Computed values

Experimentally, unstrained MnBi (P63/mmc) has a volume of 24.50 Å³/atom (diffraction). Within AM05, hexagonal MnBi (manganese bismuth) in P6_3/mmc (biaxial ε∥ = +2.4%, (0001) plane) is found to have a volume of 22.6 Å3/atom.

Within SevenNet-0+D3(BJ) (machine-learned potential), monoclinic HgCd2F6 in C2/m is found to have a volume of 13.8 Å3/atom.

trigonal Ga2AlIn3N6 in P31m was studied in PET-OMat-S (machine-learned potential), where its volume equals 13.7 Å3/atom.

tetragonal SnPbK2F6 in P4/mmm was studied in SevenNet-0 (machine-learned potential), where its volume equals 21.9 Å3/atom.

Nb2AlC MAX phase in P63/mmc was studied in GGA-PBE, where its volume equals 14.6 Å3/atom.

Within DFT-LDA, HfSSe in P3m1 is found to have a volume of 21.9 Å3/atom.

Within PBE+D3(BJ), rhombohedral CdHgSeTe in R3m is found to have a volume of 31.9 Å3/atom.

Within GGA-PBE, hexagonal K3Cl2Br in P-6m2 (ordered P-6m2 structure with 38% unlike-atom pairs) is found to have a volume of 33.9 Å3/atom.